First-principles data

tetragonal CHN (I4mm), at 1 GPa; rVV10; volume: 11.5 Å³ per atom
FeIr2Al4 (I4/mmm); r2SCAN; volume: 14.3 Å³ per atom
YAuTe2 (P-3m1); AM05+U; volume: 26.9 Å³ per atom
Zr₃PtNiCuAl₃ (P6̄, no. 174); r2SCAN; volume: 16.7 Å³ per atom
Mn4Ni5 (I4/mmm), +3% biaxial strain in the (001) plane; MEAM (force field) (remark: not the ground state); volume: 11.9 Å³ per atom
Hf2Ti2Hg2AlGa (Pmm2); r2SCAN; volume: 18.2 Å³ per atom
Al₂O (I4₁/amd, no. 141); OFR2; volume: 12.4 Å³ per atom
KScC₂O₆ (R3̄, no. 148); PBEsol; volume: 12.8 Å³ per atom
C₁₆H₁₂N₂O₈PtS₄ (P1̄, no. 2), under an applied pressure of 4 GPa; r2SCAN+D3(BJ); volume: 9.6 Å³ per atom; vs expt.: C16H12N2O8PtS4 (P-1) at ambient pressure: volume 11.49 Å³/atom (173 K, diffraction)
corundum-type Mg₄Ta₂O₉, (0001)-plane biaxial strain: +1.5%; HSE06; volume: 11.0 Å³ per atom; vs expt.: unstrained Mg4Ta2O9 (P-3c1): volume 10.82 Å³/atom (diffraction)
Mg₄Pd₃Au (R3̄m, no. 166); optB88-vdW; volume: 16.6 Å³ per atom
Hf₄ZrS₆Se₄ (P3m1, no. 156), under an applied pressure of 2 GPa; HSE06+D3; volume: 22.4 Å³ per atom
CaPdCu (Imma); SevenNet-0 (machine-learned potential); volume: 18.2 Å³ per atom
LiGaSnSe₄ (Ama2, no. 40); PET-OMAD-S (machine-learned potential); volume: 25.3 Å³ per atom
NbNi2Sn (Fm-3m); r2SCAN; volume: 14.5 Å³ per atom; vs expt.: volume 14.58 Å³/atom (diffraction)
W2MoCo2Ni7 (C2/m), -1.5% biaxial strain in the (010) plane; PBEsol; volume: 11.3 Å³ per atom
MnPdP (Pmmn), spins up-up-down-down; LDA; volume: 12.5 Å³ per atom
Y₃IrCuNiAl₃ (P6̄2m, no. 189); SOGGA; volume: 18.4 Å³ per atom
BaAl₄S₇ (C2/c, no. 15); PBEsol; volume: 24.7 Å³ per atom; vs expt.: BaAl4S7 (Pmn21): volume 22.61 Å³/atom (293 K, diffraction)
Y₄STe₅ (C2/m, no. 12); MACE-MPA-0 (machine-learned potential); volume: 33.5 Å³ per atom
Hf₂TiVO₈ (Imm2, no. 44); r2SCAN; volume: 11.3 Å³ per atom
TiAl₃ (Fm3̄m, no. 225); LDA; volume: 15.5 Å³ per atom
B2 NbRu; LDA; volume: 15.1 Å³ per atom; vs expt.: volume 16.14 Å³/atom (diffraction)
LaAu₃Al₂ (P6/mmm, no. 191); PET-MAD-S 1.6 (machine-learned potential); volume: 20.0 Å³ per atom